Computed values

Pb2FeNbO6 (#123), ε_biax = -0.8% in the (001) plane; MACE-MPA-0 (machine-learned potential); mean atomic volume 13.3 Å^3/atom
Ga4Al4N7P (#8); PET-OMat-S (machine-learned potential); mean atomic volume 12.2 Å^3/atom
CdZnTe2 (#156); r²SCAN+D3(BJ); mean atomic volume 31.0 Å^3/atom
In4GaNAs4 (#107); PBE; mean atomic volume 21.5 Å^3/atom
GeSc2Se4 (#119); PBE; mean atomic volume 23.7 Å^3/atom
zinc telluride; PBE+D3(BJ); mean atomic volume 28.2 Å^3/atom; vs measured: volume 28.22 Å³/atom (diffraction)
MgCdCu2O4 (#6), ordering with Pm symmetry, 46% of pairs unlike; PET-OMat-S (machine-learned potential) (remark: doubtful: it relaxed to a cell whose proportions differ from the given one's by over 8%); mean atomic volume 13.0 Å^3/atom
BaSrZrHfO6 (#216); PBEsol; mean atomic volume 14.3 Å^3/atom
ZnNi2O4 (Fd-3m); PET-OMat-S (machine-learned potential); mean atomic volume 10.3 Å^3/atom
MoNbAl6 (#12); LDA; mean atomic volume 14.9 Å^3/atom
chalcopyrite copper aluminum disulfide, uniaxial strain ε = +1% along [001]; LDA; mean atomic volume 17.8 Å^3/atom; vs measured: unstrained CuAlS2 (I-42d): volume 18.38 Å³/atom (diffraction)
MgAg2 (#63), P = 12 GPa; r²SCAN+D4; mean atomic volume 15.6 Å^3/atom
fluorite calcium fluoride, ε_biax = -0.5% in the (111) plane; PBE; mean atomic volume 14.1 Å^3/atom; vs measured: unstrained CaF2 (Fm-3m): volume 13.59 Å³/atom (diffraction)
HgZnS2 (#160), P = 6 GPa; PBE; mean atomic volume 21.5 Å^3/atom
HfSnO4 (#65), ε_biax = +2% in the (001) plane; PET-OMAD-S (machine-learned potential); mean atomic volume 12.6 Å^3/atom
W3MoS4Se4 (#156), uniaxial strain ε = -2.4% along [1-100]; PBE+D3(BJ); mean atomic volume 18.3 Å^3/atom